DFT results

Task: estimate the WC result for monoclinic GeNi3PtSi3 in Pm (+1.5% biaxial strain parallel to (010)).
Answer: mean density of states in a window of roughly ±0.2 eV centred on EF 0.328 states/eV per atom

Q: What does GFN1-xTB (tight binding) give for monoclinic Pb8Se7Te in C2/m (-2% biaxial strain parallel to (100))?
A: The E_strain is 5.409 meV/atom and the mean in-plane normal stress in the tension-positive convention is -1.677 GPa.

Task: estimate the PBE result for cubic O3SrV (-1.5% biaxial strain parallel to (110)).
Answer: atomic volume 11.4 A^3/atom
Measurements on unstrained O3SrV (Pm-3m) find a volume of 11.35 Å³/atom (diffraction).

Q: What does r2SCAN give for GaAlAsSb in Pmm2?
A: The atomic volume is 25.9 A^3/atom.

Task: estimate the WC result for orthorhombic C2TiW in Pmm2.
Answer: calculated energy gap 0.00 eV

Task: estimate the PET-OMat-S (machine-learned potential) result for trigonal MoN2W in P-3m1.
Answer: Hill shear modulus 222.2 GPa, polycrystalline Young's modulus (Hill) 550.5 GPa, elastic stiffness constant C11 569.4 GPa, elastic stiffness constant C12 225.0 GPa, elastic stiffness constant C13 212.5 GPa and elastic stiffness constant C33 736.8 GPa

Task: estimate the PW91 result for C15 ScIr2 in Fd-3m (+0.8% biaxial strain in the (110) plane).
Answer: mean density of states in a window of roughly ±0.2 eV centred on EF 0.668 states/eV per atom

Task: estimate the PET-OMat-S (machine-learned potential) result for ilmenite-type zinc metastannate in R-3.
Answer: atomic volume 11.9 A^3/atom

Task: estimate the PBE result for rhombohedral CoNiSi4 in R-3m (uniaxially strained by -1.6% along [0001]).
Answer: avg. transverse strain εT 0.388 %

Task: estimate the PET-OMAD-S (machine-learned potential) result for hexagonal GaTa in P6_3/mmc.
Answer: atomic volume 21.6 A^3/atom

Q: What does GW (G₀W₀@PBE) give for InAlP2 in P-4m2 (+2.4% uniaxial strain along [001])?
A: The calculated min. direct gap is 2.397 eV.
Experiment gives In0.5Al0.5P (zincblende random alloy, F-43m) a smallest direct gap of 2.6 eV (film, low-temperature optical absorption).

Task: estimate the HSE03 result for orthorhombic lanthanum scandate.
Answer: calculated min. direct gap 5.613 eV
Measurements on it find a band gap of 6.0 eV (onset of optical conductivity).